First-principles data

r2SCAN and HSE06 run on Gd₁₁Y₅O₂₄ (C2) (remark: signs depend on the cell's orientation) finished: e14 = 0.00 C m⁻², e16 = 0.01 C m⁻², e21 = 0.01 C m⁻², e22 = 0.02 C m⁻², e23 = 0.02 C m⁻², e25 = 0.00 C m⁻²
r2SCAN meta-GGA run on AgInW2O8 (C2/c), at 300 K finished: median group velocity v_g of the heat carriers in the direction of maximum thermal conductivity = 2.0 km s⁻¹, median relaxation time of heat-carrying phonons along the highest-κ direction = 11 ps
r2SCAN+U run on NaDyNiWO6 (P21) finished: √⟨u²⟩ per Cartesian component for Na at 298 K = 0.111 Å, √⟨u²⟩ per Cartesian component for Dy at 298 K = 0.066 Å, √⟨u²⟩ per Cartesian component for Ni at 298 K = 0.065 Å, √⟨u²⟩ per Cartesian component for W at 298 K = 0.056 Å, √⟨u²⟩ per Cartesian component for O at 298 K = 0.079 Å
r2SCAN meta-GGA run on Sr₂Cu(PO₄)₂ (C2/m) finished: square root of the a-axis mean-square displacement of Sr at 298 K = 0.085 Å, rms displacement of Sr along the b axis at 298 K = 0.095 Å, √⟨u_c²⟩ of Sr at 298 K = 0.090 Å, square root of the a-axis mean-square displacement of Cu at 298 K = 0.080 Å, rms displacement of Cu along the b axis at 298 K = 0.071 Å, √⟨u_c²⟩ of Cu at 298 K = 0.097 Å
r2SCAN meta-GGA run on ZrIn₃ (I4/mmm) finished: average vibrational frequency of the zirconium atoms = 148 cm⁻¹, average vibrational frequency of the indium atoms = 107 cm⁻¹
r2SCAN+SOC run on CaLaCuSe₂S (Cmcm) finished: intrinsic σ/τ at 900 K = 0.0014 ×10¹⁸ per Ω m s
r2SCAN+rVV10 run on Pd₂GeO₆ (C2/m), T/K = 300 finished: phonon thermal conductivity in the a direction inside one 100 nm grain = 23 W m⁻¹ K⁻¹, grain-interior phonon thermal conductivity parallel to b at 100 nm grain size = 49 W m⁻¹ K⁻¹, single-grain lattice thermal conductivity κ_l (c axis, 100 nm grain) = 19 W m⁻¹ K⁻¹
r2SCAN meta-GGA run on AlSiP3 (Pnma), at 300 K finished: wavenumber below which vibrational modes carry 50% of the heat current = 81 cm⁻¹, wavenumber below which vibrational modes carry 90% of the heat current = 220 cm⁻¹
r2SCAN+rVV10 run on Al(OH)₂I·2H₂O (C2/c) finished: cell volume per atom = 11.8 Å^3/atom; vs observed: volume 12.00 Å³/atom (296 K, diffraction)
r2SCAN meta-GGA run on Pb₄Zr₃TiO₁₂ (I4mm) finished: ordinary refractive index = 2.401, refractive index for light polarized along the c axis = 2.340
r2SCAN meta-GGA run on Ti₃CAs (Cmcm) finished: λ = 0.30, relative contribution of the three lowest phonon branches to λ = 14 %, critical temperature for superconductivity = 0.00 K, T_c^aniso = 0.00 K, phonon-enhanced Sommerfeld coefficient = 7.0 mJ/(K² mol of formula units), density of states at the Fermi level for both spins = 0.46 per eV per atom
HSE06+SOC run on AgBSe₂ (C2/c), free carriers (electrons) finished: Seebeck coefficient (1e+18 cm⁻³ doping, 300 K) = -541 μV K⁻¹, Seebeck coefficient (1e+19 cm⁻³ doping, 300 K) = -345 μV K⁻¹, Seebeck coefficient (1e+20 cm⁻³ doping, 300 K) = -168 μV K⁻¹, Seebeck coefficient (1e+21 cm⁻³ doping, 300 K) = -59 μV K⁻¹